Calculated properties

Crystal	Space group	Case	Functional	Remark	Result	observed
Ga₃InAs₄	P3m1	-	DFT-PBE	-	bulk modulus 56 GPa	-
Ga₂CS	P3m1	-	DFT (LDA)	-	hole mass (harmonic mean over directions) 0.364 m_e; shear modulus (Hill average) 60.89 GPa; Young's modulus (Hill average) 152.0 GPa; elastic constant C11 232.4 GPa; elastic constant C12 69.25 GPa	-
NaLaS2	R-3m	at 4.5 GPa	PBE+D3(BJ)	-	theoretical band gap 2.2 eV	-
AlSc₂YN₄	P2/m	uniaxially strained by -4.5% along [010], zero transverse strain	DFT-PBE	doubtful: the gap is so narrow that the bands may be crossed or inverted	theoretical smallest direct gap 0.021 eV	-
SnIn	P6₃/mmc	-	DFT-PBEsol	-	volume 28 Å³ per atom	-
LuAl2GaO6	R3	-	PBE+D3(BJ)	-	volume 10 Å³ per atom	-
wurtzite AlP	P6₃mc	+1% isotropic strain within the (0001) plane	DFT-PBEsol	without LO-TO splitting	highest zone-center phonon 425 cm⁻¹	-
Ge₇C	P3m1	-	DFT-PBE	doubtful	density of states within about 0.4 eV of the Fermi level 0.120 states/eV per atom	-
LaBiAl2O6	I-42m	-	DFT-PBEsol	-	theoretical smallest direct gap 2.543 eV	-
In₂CuO₄	Fd-3m	-	HSEsol	-	largest spin moment on one atom 0.612 μB	-
delafossite CuInO2	R-3m	+1.5% biaxial strain in the (11-20) plane	DFT-PBEsol	without LO-TO splitting	highest zone-center phonon 630 cm⁻¹	unstrained CuInO2 (3-layer polytype, R-3m): highest zone-centre phonon 678 cm⁻¹ (powder, Raman)
NaTl2FeF6	Fm-3m	-	PBE+U	-	magnetic moment 0.5 μB per atom	-
TaNbVN3	Pm	-2.4% biaxial strain in the (100) plane	DFT-r2SCAN	-	longest distance from Nb to its first shell of neighbours 2.188 Å; strain normal to the (100) plane 1.373 %	-
GaIn₃TeSe₃	P3m1	pressure: 2 GPa	PBE+D3(BJ)	-	volume 28 Å³ per atom	-
Cr₂PI	Pmn2₁	-	SCAN	-	magnetic moment 0.0 μB per atom	-
MnFe	P4/mmm	-	DFT-PBEsol	doubtful: a missing or small moment may come from starting with too little spin, or none	density of states within about 0.2 eV of the Fermi level 1.504 states/eV per atom; mean Fermi velocity 3.207 10⁵ m/s	-
GeNi₄O₇	P6₃	-	PBE+U	-	lattice constant a 7.761 Å; lattice constant c 4.818 Å	-
Pb₃CGe₂	Cm	-	DFT-PBEsol	-	density of states within about 0.4 eV of the Fermi level 0.277 states/eV per atom	-
GaInN₂	P3m1	-	DFT-HSE06	-	theoretical smallest direct gap 1.257 eV	In0.5Ga0.5N (alloy, wurtzite, P63mc): band gap 1.75 eV (film, 295 K, optical absorption)
GeSe	-	two-dimensional crystal, ε_biax = +3% in plane	PW91	-	electron affinity 3.7 eV	-
CrMoO₄	Cmm2	+2% [100] uniaxial strain	DFT-r2SCAN	-	density of states within about 0.4 eV of the Fermi level 0.160 states/eV per atom; largest spin moment on one atom 2.703 μB	-
WNi	Pmm2	-	DFT (LDA)	-	formation energy 0.1 eV per atom	-
Pd₅Ca	P6/mmm	-	DFT-PBEsol	-	density of states within about 0.2 eV of the Fermi level 0.871 states/eV per atom	-
L12 Tl₃La	-	-	DFT (LDA)	-	volume 27 Å³ per atom	-